Simulation summary

crystal & symmetry & case & functional & remark & result & experimental value \\
\hline
LiCdBi & Pnma & (100) surface & r²SCAN+rVV10 & - & surface energy per unit area 0.33 J m-2 & - \\
MgIn$_{2}$GeN$_{4}$ & No. 7 & - & r2SCAN meta-GGA & - & modulus of rigidity (G) 73 GPa; Young's modulus E 188 GPa & - \\
La$_{2}$InO$_{2}$(103) slab & No. 139 & - & r2SCAN meta-GGA & - & ionisation energy 2.92 eV & - \\
ScZr2Bi & Cmcm & - & r²SCAN+rVV10 & - & average volume per atom 24.1 Å³ per atom & - \\
Li$_{2}$PdO$_{3}$ & No. 12 & - & r2SCAN meta-GGA & - & average volume per atom 9.0 Å³ per atom & - \\
Sr$_{2}$Zn$_{2}$Al(013) slab & No. 71 & - & r2SCAN meta-GGA & - & surface energy per unit area 0.61 J m-2 & - \\
ThAu$_{2}$Al$_{2}$(100) slab & No. 129 & - & r2SCAN meta-GGA & - & surface energy per unit area 1.47 J m-2 & - \\
Sc3Ag4Al4 & Immm & (107) surface & r2SCAN meta-GGA & - & surface energy per unit area 1.20 J m-2 & - \\
pyrochlore Y2Ti2O7 & Fd-3m & - & r2SCAN meta-GGA & - & mass per unit volume 4.98 g/cm3; energy above the convex hull of competing phases 8 meV/atom; cohesive energy (E$_{coh}$) 7.04 eV per atom & density 5030 kg/m³ \\
BiSc$_{3}$Te$_{2}$ & No. 63 & - & r²SCAN+rVV10 & - & average volume per atom 26.1 Å³ per atom & - \\
Ta$_{2}$V$_{3}$Si(21$\bar{3}$0) slab & No. 194 & - & r2SCAN meta-GGA & - & workfunction 3.94 eV & - \\
hexagonal perovskite Ba$_{3}$NiIr$_{2}$O$_{9}$ & - & - & r2SCAN meta-GGA & - & modulus of rigidity (G) 42 GPa; Young's modulus E 113 GPa & - \\
Dy$_{6}$RuCd$_{5}$ & No. 65 & - & r2SCAN meta-GGA & - & formation energy per atom -0.41 eV per atom & - \\
Sc$_{3}$ZrN$_{3}$ & No. 217 & - & r2SCAN meta-GGA & - & modulus of rigidity (G) 115 GPa; Young's modulus E 280 GPa & - \\
MgHf15Si16 & Cm & - & r2SCAN meta-GGA & - & B$_{0}$ 152 GPa & - \\
D019 Fe$_{3}$Ga & No. 194 & - & r2SCAN meta-GGA & - & maximum on-site magnetic moment 2.61 Bohr magnetons; net magnetization 1.77 T; unsigned degree of spin polarisation at E$_{F}$ 22 %; energy gain of the FM state over the most stable alternative spin configuration 61 meV per magnetic atom & Fe3Ga (Fm-3m): ordered moment 2.18 μB (for Fe, 298 K, site D) \\
Zn$_{5}$Te$_{4}$Se & No. 82 & - & HSE06 hybrid DFT & - & calculated smallest direct gap 2.29 eV & - \\
In$_{3}$GaO$_{6}$(21$\bar{3}$4) slab & No. 148 & - & band alignment in G0W0 (on r²SCAN's bands) & - & IP (G0W0) 7.68 eV; E$_{vac}$ − E$_{CBM}$ (G0W0, most stable face) 4.30 eV & - \\
PbSc$_{2}$O$_{2}$(001) slab & No. 139 & - & r2SCAN meta-GGA & - & surface energy per unit area 1.29 J m-2 & - \\
RbVO3 & Pbcm & - & G0W0 with spin-orbit coupling & - & calculated band gap 5.64 eV & band gap 3.1 eV (powder, 295 K, diffuse reflectance) \\
Rb2TiTeO6 & Fm-3m & - & HSE06 hybrid DFT & - & calculated band gap 2.68 eV & - \\
Cs$_{2}$Pd$_{2}$Hg & No. 166 & - & r2SCAN meta-GGA & the magnetic order is undecided & net spin moment 0.06 μ_B/atom & - \\
HoCu4Be & P-6m2, no. 187 & - & r2SCAN meta-GGA & - & formation energy per atom -0.18 eV per atom & - \\
ZnInGaO4 & Cmcm & - & the study of doping limits (r²SCAN, against HSE06's band edges) & - & n-type Fermi-level pinning position below the conduction band edge -0.74 eV & - \\
Lu2Te3 & Fddd & - & HSE06 hybrid DFT & - & calculated band gap 1.23 eV & - \\
KCu$_{3}$S$_{2}$ & No. 12 & - & r²SCANh & - & average volume per atom 17.9 Å³ per atom & volume 18.23 Å³/atom (diffraction) \\
Sc$_{3}$Bi$_{2}$Te & No. 139 & face: (0 0 1) & r2SCAN meta-GGA & - & surface energy γ of the (001) face with its energetically favored termination 0.48 J m-2 & - \\
PbCu$_{2}$Te$_{3}$ & No. 44 & - & r²SCANh & - & net spin moment 0.00 μ_B/atom & - \\
Mg2ZnO3 & P-3m1 & interstitial P & r²SCAN, against HSE06's band edges & - & donor ionization energy 1.86 eV; acceptor charge transition level referenced to the VBM 3.26 eV; depth ΔE of the deepest defect level from the closer of E$_{c}$ and E$_{v}$ 2.01 eV & - \\
copper zinc germanium sulfide & #7 & - & r²SCAN+rVV10 & - & net spin moment 0.00 μ_B/atom & - \\
Al$_{35}$ZrN$_{36}$ & No. 156 & - & r2SCAN meta-GGA & the magnetic order is undecided & net spin moment 0.01 μ_B/atom & - \\
Cu$_{3}$VSe$_{4}$ & No. 215 & - & DFT (PBEsol) & - & mass per unit volume 5.54 g/cm3; energy above the convex hull of competing phases -107 meV/atom & - \\